Zr2FeNaO6 (Amm2, orthorhombic) | GGA-PBEsol (remark: not the ground state) | max. atomic spin moment m_s 3.510 Bohr magnetons
LaHgTe2 (R-3m, rhombohedral) | LDA | volume per atom 32.1 A^3/atom
InHF2 (P4/mmm, tetragonal) | SevenNet-l3i5 (machine-learned potential) | formation enthalpy -1.59 eV per atom
ZrO2 (P42/nmc, tetragonal) | GGA-PBE | formation enthalpy -3.40 eV per atom [lab value: ZrO2 (baddeleyite, P21/c): formation enthalpy -1100.6 kJ/mol (298 K)]
HfZrO4 (P-4m2, tetragonal) | HSE06@PBE | calculated band gap E_g 6.29 eV
NiCu2F4 (Imma, orthorhombic) | PBE+U | unit-cell edge length a 5.670 angstrom | b 6.211 angstrom | c 10.14 angstrom
AlGaO3 (R32, rhombohedral) | MACE-MPA-0 (machine-learned potential) | volume per atom 9.3 A^3/atom
Mg4GeSiO8 (P3m1, trigonal), +3% biaxial strain in (0001), no Poisson relaxation | LDA | elastic strain energy 14.10 meV atom⁻¹ | mean in-plane stress σ_∥ (positive = tensile) 6.715 GPa
cubic SnBaO3, uniaxially strained by +1% along [111] | GGA-PBEsol | calculated E_g^dir 1.186 eV [lab value: unstrained SnBaO3 (cubic perovskite, Pm-3m): smallest direct gap 3.57 eV (single crystal, 300 K, STEM-EELS)]
Zn3MgO4 (Cm, monoclinic) | r²SCAN | crystal density 4.981 g/cm3 | ⟨d_NN⟩ 1.967 angstrom | unit-cell edge length a 10.39 angstrom | b 6.494 angstrom | c 5.624 angstrom | conventional-cell β 90.11 degrees
bcc Au | GGA-PBE | crystal density 17.95 g/cm3 | ⟨d_NN⟩ 2.871 angstrom | unit-cell edge length a 3.316 angstrom | shortest interatomic distance involving Au 2.871 angstrom [lab value: Au (Fm-3m): density 19.32 g/cm³ (cast)]
SnGe2Sb2S6 (R3m, rhombohedral) | MACE-MPA-0 (machine-learned potential) (remark: doubtful: it includes the strain energy of another functional's geometry) | formation enthalpy -0.21 eV per atom
GeSi3 (P2/m, monoclinic), uniaxially strained by +0.5% along [100] | GFN1-xTB (tight binding) | frequency of the lowest Γ-point optical mode (negative values denote imaginary frequencies) 68.25 1/cm
WN (P63mc) | r²SCAN | near-Fermi-level density of states (DOS, window half-width ≈ 0.2 eV) 0.666 states/eV per atom | average electron speed at the Fermi level 4.069 10⁵ m/s | Hill-averaged shear modulus G_H 68.18 GPa | polycrystalline Young's modulus (Hill) 191.0 GPa | C11 362.1 GPa | C12 272.7 GPa [lab value: WN (phase not stated): Young's modulus 390 GPa (single crystal)]
RuZrBa2O6 (P4/mmm, tetragonal) | GGA-PBE | near-Fermi-level density of states (DOS, window half-width ≈ 0.2 eV) 0.272 states/eV per atom
SnHfPb2O6 (I4/m, tetragonal) | GGA-PBE (remark: doubtful: it includes the strain energy of another functional's geometry) | formation enthalpy -1.96 eV per atom
AlNa3P2 (C2/c, monoclinic), -4.5% biaxial strain parallel to (001) | r²SCAN | electron effective mass m* 0.51 m_0
CrTi2CN2 (P-3m1, trigonal) | GGA-PBE | volume per atom 9.5 A^3/atom
hcp Tc (P63/mmc), at 20 GPa | GGA-PBEsol | unit-cell edge length a 2.674 angstrom | c 4.274 angstrom | crystal density 12.29 g/cm3 | ⟨d_NN⟩ 2.636 angstrom | shortest bond length from Tc to its first coordination sphere 2.636 angstrom | maximum distance from Tc to its first-shell neighbors 2.674 angstrom [lab value: Tc (hex, P63/mmc) at ambient pressure: density 11.5 g/cm³; Tc (hexagonal, P63/mmc) at ambient pressure: a = 2.74, c = 4.398 Å (X-ray diffraction)]
PbSnSe2 (Pmn21, orthorhombic), at the lattice parameters of SnPbS2 | rev-vdW-DF2 | ⟨d_NN⟩ 2.800 angstrom | mean first-shell distance ⟨R⟩ for the Se site 2.950 angstrom
Sn2Si3Ge5 (R3m, rhombohedral) | r²SCAN | calculated band gap E_g 0.00 eV
Pt2ZnSn (F-43m), at 16 GPa | rev-vdW-DF2 (remark: without LO-TO splitting) | highest Γ-point phonon frequency 180 1/cm
Ba2VNbO6 (P4/mmm) | GGA-PBEsol | near-Fermi-level density of states (DOS, window half-width ≈ 0.2 eV) 0.289 states/eV per atom | spin polarization near the Fermi level 38.93 %
Al3As2Sb (P3m1, trigonal), +1% biaxial strain in (0001), no Poisson relaxation | LDA | electron effective mass m* 0.19 m_0